We ran DFT-PBE on BaCaAl8 (C2/m) and found that its volume per atom is 22.6 Å3/atom.
We ran DFT-PBE on spinel cobalt(II,III) oxide and found that its volume per atom is 9.5 Å3/atom. Experiment gives it a volume of 9.43 Å³/atom (296 K, diffraction).
We ran PW91 on spinel cadmium aluminate (Fd-3m) and found that its volume per atom is 10.8 Å3/atom.
When LuScAl2O6 (Fm-3m) is calculated with DFT (r2SCAN), the volume per atom is 9.7 Å3/atom.
When WMo2VS8 (Pmm2) (+1.5% biaxial strain in the (001) plane) is calculated with PBE+D3(BJ), the volume per atom is 17.5 Å3/atom.
When Mn2ZnTe3 (P-3m1) (-0.5% uniaxial strain along [0001]) is calculated with MACE-MPA-0 (machine-learned potential), the volume per atom is 24.2 Å3/atom.
When Ruddlesden-Popper barium orthostannate (I4/mmm) (+3% isotropic strain within the (110) plane) is calculated with MACE-MPA-0 (machine-learned potential), the volume per atom is 17.7 Å3/atom. In experiments on unstrained Ba2SnO4 (I4/mmm), the volume is 16.17 Å³/atom (diffraction).
We ran DFT-PBEsol on W3ReO12 (Amm2) and found that its volume per atom is 13.7 Å3/atom.
When TaO2F (P4/mmm) (-1.2% uniaxial strain along [001]) is calculated with PET-MAD-S 1.6 (machine-learned potential), the volume per atom is 15.0 Å3/atom.
We ran MACE-MPA-0 (machine-learned potential) on fluorite-type cobalt disilicide (Fm-3m) (-1% isotropic strain within the (001) plane) and found that its volume per atom is 12.9 Å3/atom. Experiment gives unstrained CoSi2 (Fm-3m) a volume of 12.87 Å³/atom (diffraction).
When Sr2NbRuO6 (I4/m) is calculated with DFT-PBEsol, the volume per atom is 12.3 Å3/atom.
When Al3P2As (Imm2) is calculated with GFN1-xTB (tight binding), the volume per atom is 21.4 Å3/atom.